Simulation summary

[r2SCAN meta-GGA] B20 NiSi (P2_13, no. 198), (001) surface, film 4.5 angstroms in thickness: calculated band gap = 0.00 eV [observed: bulk NiSi (Pnma): band gap = 0 eV (a metal, no gap)]
[HSE06 hybrid DFT] K3CuC4N4 (R3c, no. 161), neutral N(C) (3-fold site), supercell size: 24 atoms: calculated widest gap near the Fermi level = 2.911 eV, calculated gap between filled and empty levels = 2.170 eV, net spin moment of the cell = 1 μB, largest spin moment on one atom = 0.195 μB
[DFT (PBEsol)] Sr2O5I (C2, no. 5), (001) surface, film 11.3 angstroms in thickness: density of states within about 0.2 eV of the Fermi level = 0.439 states/eV per atom
[DFT (PBEsol)] ordered In0.25Ga0.25Al0.5N (Amm2, no. 38), As(N) (next to 2 Al and 2 Ga), substituted fraction x = 1/32: substitution energy = 2.17 eV
[r2SCAN meta-GGA] Ni3GeSi (P-6m2), (11-20) surface, 9.5 Å film: density of states within about 0.2 eV of the Fermi level = 0.564 states/eV per atom
[vdW-DF-cx] Hf2MnIn (P4/mmm, no. 123), (110) surface, film 8.9 angstroms in thickness: density of states within about 0.2 eV of the Fermi level = 0.828 states/eV per atom
[r2SCAN+SOC] Ti5Sn3 (P63/mcm), Cd substituting for Sn, 1 in 12 (remark: doubtful: it includes the strain energy of another functional's geometry): substitution energy = 1.41 eV
[HISS+SOC] ordered Cd0.2Zn0.8Te (I-4, no. 82): calculated smallest direct gap = 2.033 eV
[DFT (PBEsol)] Ba2Sr2O3 (Cmm2, no. 35): shear modulus (Hill average) = 12.14 GPa, Young's modulus (Hill average) = 32.98 GPa, highest zone-centre vibration of the computed cell = 349.0 cm⁻¹, energy of mixing from Ba4O3 and Sr4O3 in the P-43m structure = 8.759 meV/atom, Poisson's ratio (Hill average) = 0.358, longitudinal speed of sound in a polycrystal = 3.622 km/s
[HSE06 hybrid DFT] BaAg2SiSTe3 (P1), neutral S-on-Si antisite, 32-atom cell, from the pure elements (remark: doubtful: it includes the strain energy of another functional's geometry): defect formation energy = 2.90 eV
[DFT-LDA] SrMo6PS7 (P1, no. 1), dopant pair: middle (remark: doubtful: the cells may differ in a second way, such as a distortion that only some of them made, so their differences needn't come from the stated change): density of states within about 0.4 eV of the Fermi level = 0.479 states/eV per atom
[HSEsol] rock-salt HfC: density of states within about 0.4 eV of the Fermi level = 0.106 states/eV per atom
[r2SCAN meta-GGA] Ag4Cu (C2/c, no. 15): shortest distance between two atoms = 2.676 Å
[r2SCAN meta-GGA] CsMgI3 (P6_3/mmc, no. 194), S(I), substituted fraction x = 1/18: substitution energy = 1.81 eV
[mBEEF] MgLa3AlS7 (P6_3, no. 173), Br(S) (site 3 of 3), substituted fraction x = 1/14 (remark: doubtful: the moment doesn't fit the electron count, so bands are partly filled on this k-mesh): calculated widest gap near the Fermi level = 2.833 eV, calculated gap between filled and empty levels = 0.000 eV
[HSE12] ScCuIn (P63/mmc), neutral Sc interstitial, 36-atom cell: density of states within about 0.4 eV of the Fermi level = 0.427 states/eV per atom
[GAM] Ta4Pt5Zn (P4/mmm), (101) surface, 11.1 Å film: calculated band gap = 0.00 eV
[HSE06 hybrid DFT] Cd6S5Se (P2/m, no. 10), P(Se), substituted fraction x = 1/4: calculated widest gap near the Fermi level = 0.378 eV, calculated gap between filled and empty levels = 0.000 eV
[DFT (PBEsol)] PrTiGe (P4/nmm, no. 129), (100) surface, film 4.0 angstroms in thickness (remark: doubtful): density of states within about 0.2 eV of the Fermi level = 3.375 states/eV per atom
[HSE06 hybrid DFT] NbRuNiAl (F-43m, no. 216), (110) surface, film 10.7 angstroms in thickness (remark: doubtful: it includes the strain energy of another functional's geometry): surface energy = 2.04 J/m²
[optB88-vdW] ordered Hf0.6Zr0.4S0.2Se1.8 (Cm, no. 8), nanosheet, 2 monolayers: ionization potential = 5.92 eV
[DFT (PBEsol)] Ir4CuGa3 (I4/mmm, no. 139), neutral V(Cu), supercell size: 32 atoms: density of states within about 0.4 eV of the Fermi level = 0.427 states/eV per atom
[r2SCAN meta-GGA] La2CoGe2 (C2/m): lattice constant a = 11.20 Å, lattice constant b = 4.203 Å, lattice constant c = 11.11 Å, density = 6.897 g/cm³, mean distance to the nearest neighbour = 2.662 Å, β of the conventional cell = 117.4 °
[r2SCAN+rVV10] SrNiSn2Ge (I4mm, no. 107), neutral V(Sr), vs. pure elements, 25 atoms/cell (remark: doubtful: it includes the strain energy of another functional's geometry): defect formation energy = 3.28 eV
[DD-RSH-CAM] LiNb3O8 (P2_1/c, no. 14): calculated band gap = 5.66 eV [observed: band gap = 3.89 eV (powder, optical absorption edge)]
[HSE06 hybrid DFT] Y5Te (P4/mmm, no. 123): calculated band gap = 0.00 eV
[r2SCAN meta-GGA] CaPS3, nanosheet: ionization potential = 7.15 eV
[GAM] Ca2Ag5Zn2 (P4/mmm, no. 123): density of states within about 0.4 eV of the Fermi level = 0.400 states/eV per atom
[PBEsol+D3(BJ)] In3Se4 (R-3m) (remark: doubtful: it includes the strain energy of another functional's geometry): energy of formation = -0.48 eV per atom
[SevenNet-0 (machine-learned potential)] Ir2Rh (I4/mmm, no. 139): energy of formation = 0.00 eV per atom
[BEEF-vdW] PdRh2PtAg2 (C2/m, no. 12): density of states within about 0.4 eV of the Fermi level = 1.357 states/eV per atom, energy of mixing from RhPtAg and PdRhAg in the P2/m structure = -1.961 meV/atom
[DFT-LDA] α-Co (P6_3/mmc, no. 194): net moment = 1.53 μB per atom [observed: saturation moment per atom = 1.71 μB]